Simulation summary

NaBaLaBr6 (P3), -1% biaxial strain in the (0001) plane by hybrid DFT (HSE06) -> strain along the (0001) plane normal 1.100 %
SnAuSb (P3m1) by PET-OMAD-S (machine-learned potential) -> Debye temperature derived from elastic moduli 118.3 K
Cs3NbO4 (Imm2), -0.75% biaxial strain in the (001) plane by hybrid DFT (HSE06) -> computed direct band gap 4.789 eV, strain energy Es 0.551 meV/atom, mean in-plane stress σ∥ (positive = tensile) -0.320 GPa
Sc4IrCu3 (I4/mmm), I4/mmm order with 50% unlike pairs by HISS -> computed bandgap energy 0.00 eV
beta-oxygen (O), -2% (0001) biaxial strain by DFT-LDA -> magnetic moment per atom 1.00 Bohr magnetons per atom
Cd4Zn2S3Se3 (C2/m) by DFT (r2SCAN) -> mean Cd-site bond distance (CN = 6) 2.783 Å
PbTi2KO6 (C2/c) by mBEEF (remark: doubtful: it includes the strain energy of another functional's geometry) -> ΔHf -2.57 eV per atom
Al2SeSCl2 (Pm), +2.4% [010] uniaxial strain by HSE06+D3 -> computed bandgap energy 4.54 eV
PtNi3Ta8 (I4_122) by EAM (force field) -> polycrystalline transverse sound velocity 1.820 km/s, Debye temperature derived from elastic moduli 242.0 K
PtB (Cmcm) by DFT (r2SCAN) -> cell volume per atom 10.8 Å³ per atom; vs experimental value: PtB (P63/mmc): volume 9.91 Å³/atom (diffraction)
Sn2ZnCdCs4 (C2/m) by hybrid DFT (HSE06) -> computed bandgap energy 0.81 eV
AuAl3O6 (P-1) by MACE-MPA-0 (machine-learned potential) -> ΔHf -2.32 eV per atom
AgAu3Ge (C2/c) by DFT (PBEsol) -> wavenumber of the lowest-lying optical phonon at the Brillouin zone centre (negative if imaginary) 15.62 cm-1
Al3AgNiCo (I4/mmm), ordered I4/mmm structure with 80% unlike-atom pairs by DFT-LDA -> electronic DOS in a window of about ±0.4 eV centered on the Fermi energy 0.488 states/eV per atom
YLiO2 (P4/nmm) by MGGAC (remark: doubtful) -> hole effective mass (harmonic mean over directions) 1.869 mₑ
PtTaSi (Pnma), -0.75% (001) biaxial strain by r²SCAN+D3(BJ)-ATM+SOC -> cell volume per atom 14.8 Å³ per atom
MnCuO2 (P-1), +1% [100] uniaxial strain by mBJ -> maximum local spin moment 3.562 μB; vs experimental value: unstrained MnCuO2 (triclinic, magnetically ordered, P-1): ordered moment 3.05 μB (powder, for Mn, earlier neutron diffraction)
Ni (Fm-3m), +1.5% biaxial strain in the (110) plane, other dimensions held by DFT-LDA -> computed bandgap energy 0.00 eV; vs experimental value: unstrained Ni (Fm-3m): band gap 0 eV (a metal, no gap)
Al5Cu4Rh (C2/m) by hybrid DFT (HSE06) -> cell volume per atom 14.1 Å³ per atom
RbSc2TlSe4 (P-6m2) by DFT (PBEsol) -> CBM effective mass 0.75 mₑ
C8H4Cr2Te8P2 (Cmce) by LDA+U (remark: doubtful) -> CBM effective mass 0.62 mₑ
fluorite AmO2, +2.25% (001) biaxial strain by DFT (PBEsol) (remark: doubtful) -> electronic DOS in a window of about ±0.2 eV centered on the Fermi energy 0.989 states/eV per atom, ⟨vF⟩ 1.837 10⁵ m/s, DOS spin polarization near EF 100 %
ZrCr2Pd9 (P4/mmm) by TASK -> computed bandgap energy 0.00 eV
Ni2Pd2CoFe5 (P4/mmm), +1% (001) biaxial strain by HISS -> magnetic moment per atom 2.03 Bohr magnetons per atom